Calculated properties

We ran rVV10 on WV2S5Te (Cm) (on the lattice of WMo2S5Te) and found that its density of states within about 0.2 eV of the Fermi level is 0.543 states/eV per atom, its spin polarisation near the Fermi level is 8.36 % and its largest spin moment on one atom is 0.624 μB.

We ran PBEsol+D3 on CsKPb2O3 (C2) and found that its volume is 23.1 Å³/atom.

We ran SevenNet-0 (machine-learned potential) on SrBe2PAs (I4mm) and found that its elastic constant C44 is 22.15 GPa, its Poisson's ratio (Hill average) is 0.338, its longitudinal speed of sound in a polycrystal is 4.973 km/s, its transverse speed of sound in a polycrystal is 2.462 km/s and its elastic Debye temperature is 316.8 K.

We ran SCAN on Hf$_{2}$MoPd (Fm$\bar{3}$m) and found that its volume is 17.5 Å³/atom.

When Ga$_{2}$Sc$_{2}$AlN$_{5}$ (R3m) is calculated with DFT-PBEsol, the lowest optical phonon at the zone centre (negative if imaginary) is 100.8 cm⁻¹.

When AlB2-type CaSi$_{2}$ (P6/mmm) (at 2.5 GPa) is calculated with DFT (LDA), the density of states within about 0.2 eV of the Fermi level is 0.479 states/eV per atom and the mean Fermi velocity is 6.423 10⁵ m/s.

We ran DFT (r2SCAN) on TaMo$_{6}$ (R$\bar{3}$m) and found that its calculated band gap is 0.00 eV.

When Ag$_{3}$In$_{2}$GaS$_{6}$ (C2/m) is calculated with hybrid DFT (HSE06) (remark: doubtful: it includes the strain energy of another functional's geometry), the energy of mixing from AgGaS2 and AgInS2 in the R-3m structure is 8.219 meV/atom.

When zinc blende SiC (+1.5% biaxial strain in (110), no Poisson relaxation) is calculated with hybrid DFT (HSE06), the calculated band gap is 2.14 eV. In the lab, unstrained SiC (3C, F-43m) shows a band gap of 2.2 eV (298 K).

We ran DFT-PBEsol on SnGe$_{4}$Se$_{4}$Te (R3m) (+1.5% (0001) biaxial strain) (remark: without LO-TO splitting) and found that its highest zone-center phonon frequency is 180 cm-1.

We ran vdW-DF on Sr$_{2}$Mn$_{3}$As$_{2}$O$_{2}$ (I$\bar{4}$m2) and found that its density of states within about 0.2 eV of the Fermi level is 0.431 states/eV per atom, its spin polarisation near the Fermi level is -33.95 % and its largest spin moment on one atom is 4.024 μB. Measurements on Sr2Mn3As2O2 (I4/mmm) find an ordered moment of 3.5 μB (for Mn, 4 K, neutron powder diffraction).

We ran PET-OMat-S (machine-learned potential) on Na$_{2}$Zn$_{2}$PAs (P$\bar{6}$m2) and found that its elastic constant C44 is 12.42 GPa, its Poisson's ratio (Hill average) is 0.236, its longitudinal speed of sound in a polycrystal is 4.278 km/s, its transverse speed of sound in a polycrystal is 2.515 km/s and its elastic Debye temperature is 297.7 K.